First-principles data

compound, space group, case, experimental value, method, V/N [Å³ per atom]
tetragonal AgK2OI, P4/mmm, -, -, SevenNet-l3i5 (machine-learned potential), 28.1
tetragonal Ga4LaSr, I-4m2, -, -, vdW-DF2, 27.2
rhombohedral Mg7S2Se3Te2, R3m, -, -, GGA-PBEsol, 26.9
hexagonal ordered NaZnP0.5As0.5, P-6m2, -, -, vdW-DF3-opt1, 20.4
tetragonal ordered Cs0.5Na0.5MgAs0.75P0.25, I4mm, pressure: 4 GPa, -, PET-MAD-S 1.6+D3(BJ) (machine-learned potential), 24.3
tetragonal Bi2N, I4_1/amd, -, -, GGA-PBEsol, 20.9
face-centered cubic palladium, -, -1.6% [111] uniaxial strain, unstrained Pd (Fm-3m): volume = 14.71 Å³/atom (diffraction), HSE, 14.8
NaPtPO4, I4/mcm, -, -, MACE-MPA-0+D3(BJ) (machine-learned potential), 14.4
orthorhombic SnAg3, -, -1.5% [010] uniaxial strain, unstrained SnAg3 (Pmmn): volume = 18.49 Å³/atom (diffraction), HSE, 19.0
orthorhombic strontium chloride (SrCl2), Pnma, -, SrCl2 (Fm-3m): volume = 28.23 Å³/atom (diffraction), r²SCAN+D3(BJ), 29.5
CdIn4Sb4Se, R3m, -, -, r²SCAN, 34.1
orthorhombic selenium dioxide (SeO2), Fdd2, -, "SeO2 (P42/mbc): volume = 14.58 Å³/atom (139 K, diffraction)", GGA-PBEsol, 13.9
orthorhombic Pb3Ge5, Pmm2, -, -, HSE12s, 29.2
cubic GaCuPdIr, F-43m, pressure: 5 GPa, -, GGA-PBEsol, 13.0
orthorhombic ordered Al0.75Ga0.25P, Amm2, -, -, MACE-MPA-0 (machine-learned potential), 21.7
tetragonal Al4W2Nb5Ti, I4mm, -, -, GGA-PBEsol, 16.3